Calculated properties

Nb3VTe8 in P-6m2, double counting: fixed, kelvin: 600 / r2SCAN+DMFT at 600 K with a fixed double counting, paramagnetic / paramagnetic DMFT band gap: 0.0 eV / ratio of the DMFT effective mass to the band mass: 1.41 / DMFT-calculated electronic heat capacity coefficient per f.u.: 49.4 mJ/(mol K²) / largest long-lived local moment along one axis in paramagnetic DMFT: 0.83 μB / largest instantaneous local magnetic moment along one axis from DMFT: 1.99 μB
Pd₄Cu₅Si in P1̄, No. 2, (122) slab / r2SCAN / WF: 4.89 eV
Co₃Ni₁₃ in Amm2, No. 38 / r2SCAN / ΔH_f: 0.03 eV per atom
Ni₂AsTe₂ in P6₃/mmc, No. 194 / rev-vdW-DF2 / net magnetic moment μ: 0.00 μB/atom
Y3InO6 in R-3 / HSE06 / computed band gap: 5.20 eV [lab value: Y1.5In0.5O3 (alloy, Ia-3): band gap = 4.7 eV (film, UV-vis transmission)]
gamma-sodium ferrite / r2SCAN+U / modulus of elasticity in shear: 22 GPa / modulus of elasticity in tension: 61 GPa
La₃Pt₄Zn₄ in Immm, No. 71 / r2SCAN+rVV10 / elongation of the equilibrium crystal habit: 1.03 / degree of flatness of the equilibrium particle shape: 1.108 / dominant facet family's share of the equilibrium crystal shape (ECS) area: 28 % / weighted surface energy γ̄ (Wulff shape): 1.29 J/m^2 / E_form (5 nm NP): -0.736 eV per atom / degree of sphericity of the equilibrium crystal habit: 0.96
Rb2SrV4O12 in P4/nbm / r2SCAN+U / V/N: 17.7 Å3/atom
Zr₇GeO₁₆ in P1, No. 1 / r2SCAN / ΔH_f: -3.46 eV per atom
Hg₂I₃Br in Cm, No. 8 / HSE06 / computed E_g^dir: 2.84 eV / computed energy gap including spin-orbit interaction: 2.53 eV
Sc3InS6 in R3 / r2SCAN / net magnetic moment μ: 0.00 μB/atom
GdInO3 in P63cm, ion: H, by: interstitial, directions: 3 / a learned potential (on structures that it relaxed and DFT didn't) / MLFF-predicted migration energy E_m for 3D diffusion of H_i: 1.071 eV